formula  symmetry  system  functional  remark  result
Na2Li2Sr2CaSi2N6  Cm  -  HSE06  -  calculated least direct gap 3.47 eV; calculated band gap with spin-orbit coupling 3.08 eV
Br1 O7 Ta3(010) surface  Cmcm  -  r2SCAN  -  surface energy 0.0 J/m2
Os4 Ti5  P3̄m1  -  r2SCAN  -  bulk modulus 237 GPa
As2 Sn1 Sr1  I4/mcm  -  r2SCAN+rVV10  -  magnetic moment 0.0 μB/atom
Ga1 Mn2 O6  Pnma  -  r2SCAN  -  bulk modulus 117 GPa
LiTiSiO4  Pnma  -  HSE06  -  volume 10 Å³/atom
perovskite KMgF₃  -  -  a hybrid's calculation of manganese's light (HSE06 ΔSCF on r2SCAN+U's structure, scaled to measurement)  -  energy of Mn²⁺'s emission 2.1 eV
C1 Ca3 O5(112) surface  I4/mcm  -  r2SCAN  may be polar  surface energy 1.8 J/m2
Pd1 Y1(001) surface  Pnma  -  r2SCAN  -  work function 3.2 eV
CoGa2Al  Cmcm  (131) surface  r2SCAN  -  work function 4.4 eV
Ga1 Ge2 Sc1  Cmcm  -  r2SCAN  -  volume 19 Å³/atom
Be11 Ca1 Se12  P3̄1m  -  HSE06  -  calculated band gap 1.0 eV
Ag3 O8 V2  P1̄  -  r2SCAN+U  -  shear modulus 18 GPa; Young's modulus 48 GPa
KAgSe  P4/nmm  -  r2SCAN+rVV10  -  magnetic moment 0.0 μB/atom
CdZnSn2O6  P-1  -  HSE06  -  calculated least direct gap 3.11 eV; calculated band gap with spin-orbit coupling 3.01 eV
As1 Cu3 Ga2 P12 Si5 Zn1  P1  neutral Cu vacancy (VCu), at the Cu-rich extreme  r2SCAN  -  formation energy 1.2 eV
Sn2(BF4)F3  Pnma  -  TASK  -  calculated excess of the least direct gap over the band gap in TASK 0.00 eV
Cu1 I1 Mg1 S9 Zn8  Pmc2₁  -  r2SCAN+rVV10  -  density 4.13 g/cm³; cohesive energy 3.34 eV/atom
Al2 Sr1 Te4  P4/nbm  -  HSE06  -  calculated least direct gap 2.16 eV
LuIr4B4  I41/acd  -  r2SCAN  -  density 15.50 g/cm³; energy above competing phases 65 meV/atom; cohesive energy 6.91 eV/atom; states at Fermi level 0.36 per eV per atom
N4 Si2 Ti1  R3̄  -  HSE06  -  volume 11 Å³/atom
Cu1 S14 Tl1 Zn12(022̄1) surface  R3  -  r2SCAN  may be polar  surface energy 0.6 J/m2
calcite CaCO₃(101̄4) surface  R3̄c  -  band alignment in G0W0 (on r2SCAN's bands)  -  ionisation energy by G0W0 at the most stable face 8.63 eV; electron affinity by G0W0 at the most stable face -0.23 eV
Ag5 Fe4 Ga3 Se12(110) surface  I4̄  slab: large  r2SCAN  -  adsorption energy of CO by r2SCAN -0.76 eV
Ca8PbCu7F32  Cmmm  -  HSE06  -  density 4.13 g/cm³; energy above competing phases 22 meV/atom
Ca2 Ge3 Y3  P6₃/mcm  ion: Ca, by: vacancy, directions: 1  r2SCAN (on a learned potential's structures, which DFT didn't relax again where its forces were small, with any size correction from that potential's own relaxations)  -  migration barrier for Ca by vacancies along the easiest path 0.85 eV
Ni2 Sc3 Si3  Cmcm  -  r2SCAN  -  formation energy -0.9 eV/atom
As23 Mo1 Se24 Te12  Pm  -  vdW-DF-cx  -  density 5.89 g/cm³; energy above competing phases 35 meV/atom; states at Fermi level 0.02 per eV per atom
Mn4 S5 V1  I4/m  -  r2SCAN+rVV10  -  largest atomic moment 4.25 μB; magnetisation 0.00 T; lead of parallel spins over the best other order -122 meV per magnetic atom
Li1 O4 Re1  P1̄  -  r2SCAN  -  shear modulus 17 GPa; Young's modulus 44 GPa
Ba1 Hf4 N6  Cmmm  -  HSE06  -  calculated band gap 2.2 eV
Ba2PdGeSi2  Fmmm  -  r2SCAN+rVV10  -  formation energy -0.7 eV/atom